Computed values

Task: estimate the PBEsol result for the (11-20) surface plane of IrMo (P-6m2) (9.6 Å film).
Answer: nearest-neighbor distance averaged over all atoms 2.622 Å, z_max − z_min of the slab's atomic positions 7.996 Å and shortest nearest-neighbor distance 2.578 Å

Q: What does r²SCAN+SOC give for the (101) surface plane of AlTh2 (I4/mcm) (9.0 Å film) (remark: doubtful: it includes the strain energy of another functional's geometry)?
A: The surface formation energy is 1.32 J/m^2.

Task: estimate the AM05 result for the neutral Al vacancy (site 1 of 6) in Al12NbTa2Ti (Pmmm) (32-atom cell, from the pure elements) (remark: doubtful: it includes the strain energy of another functional's geometry).
Answer: defect formation enthalpy ΔHf 2.58 eV

Q: What does PBE give for the (110) surface plane of half-Heusler PtMnSb (8.8 Å film)?
A: The surface formation energy is 0.99 J/m^2.

Q: What does PBEsol give for a Cl-for-O substitution in rutile-type RhO2 (1 in 16)?
A: The DOS within ~0.4 eV of EF is 0.633 states/eV per atom.

Q: What does PBE give for MgCd5O6 (C2)?
A: The E_f is -1.19 eV/atom.

Measurements on KCl (Fm-3m) find a mean surface energy of 0.11 J/m² (298 K).
Task: estimate the PBE result for the (110) surface of rock-salt KCl (Fm-3m) (20.3 Å film).
Answer: surface formation energy 0.25 J/m^2

Task: estimate the LDA result for a neutral O vacancy (site 3 of 4) in YScSi2O7 (C2) (33-atom cell).
Answer: average outward relaxation of the first-neighbor shell around the defect -0.285 Å and maximum change in position of a host atom 0.307 Å

Q: What does PBE+D4 give for the (100) surface of BaAl2Te4 (I422) (12.7 Å film)?
A: The ionization energy is 5.38 eV.

Q: What does SevenNet-l3i5 (machine-learned potential) give for the neutral O vacancy (site 3 of 3) in TiSi3O8 (Cmmm) (24-atom cell, from the pure elements)?
A: The defect formation enthalpy ΔHf is 5.30 eV.

Q: What does PBEsol give for the (110) surface of TiS2 (Pca21) (12.7 Å film)?
A: The electron affinity is 4.99 eV.

Task: estimate the MACE-MPA-0 (machine-learned potential) result for ZrCo2Si2 (I4/mmm).
Answer: average volume per atom 13.6 Å^3/atom

Task: estimate the optB88-vdW result for the neutral Se vacancy (6-fold site) in Sb2Se2Te (R3m) (35-atom cell, from the pure elements) (remark: doubtful: it includes the strain energy of another functional's geometry).
Answer: defect formation enthalpy ΔHf 1.43 eV

Q: What does PBE+D3(BJ) give for a sheet of SbNbSe4 (P2/m) (2 layers)?
A: The nearest-neighbor distance averaged over all atoms is 2.599 Å, the separation of the outermost nuclei along the surface normal is 9.092 Å and the mean interlayer spacing ⟨d⟩ is 5.871 Å.

Q: What does WC give for the (001) surface of Fe4Co (I4/mmm) (7.0 Å film)?
A: The magnetic moment per atom is 2.51 μ_B/atom.

Task: estimate the PBEsol result for a neutral O self-interstitial in Ta2YLaO8 (P2) (24-atom cell, from the pure elements).
Answer: defect formation enthalpy ΔHf 0.81 eV

Q: What does PBEsol give for SnSi2S5O (P1)?
A: The calculated electronic band gap is 1.66 eV.

Task: estimate the rev-vdW-DF2 result for TaMo3S6Se2 (Pm) (remark: doubtful: the average over energy may be far from the value at the Fermi level itself, and can even change the other way).
Answer: DOS within ~0.4 eV of EF 0.253 states/eV per atom

Q: What does r²SCAN give for corundum-type Lu2S3?
A: The E_f is -2.32 eV/atom.

Task: estimate the PBE+D3(BJ) result for the (100) surface of Al5P4As (Imm2) (3.9 Å film) (remark: doubtful: it includes the strain energy of another functional's geometry).
Answer: surface formation energy 0.92 J/m^2

Task: estimate the LDA result for CuSnO2 (P4mm) (remark: doubtful: it relaxed to a cell whose proportions differ from the given one's by over 8%).
Answer: average volume per atom 13.6 Å^3/atom

When bulk ZrNCl (R-3m) is measured, the band gap is 2.5 eV.
Q: What does rev-vdW-DF2 give for a sheet of ZrNCl (R-3m) (1 layer)?
A: The calculated electronic band gap is 1.91 eV.

Q: What does PBE+D3 give for the (11-20) surface of Li4Ag2PbBi (R3m) (11.8 Å film) (remark: doubtful)?
A: The DOS within ~0.2 eV of EF is 0.263 states/eV per atom.

Q: What does RPBE give for the (100) surface plane of TaNO (C2/m) (6.2 Å film)?
A: The electron affinity is 4.97 eV.